DFT results

| compound | theory | K$_{0}$ [GPa] | experiment |
|---|---|---|---|
| kosmochlor (NaCrSi$_{2}$O$_{6}$) | BLYP | 115 | bulk modulus 134 GPa (with a fitted pressure derivative of 2.0, by high-pressure x-ray diffraction, on a single crystal) |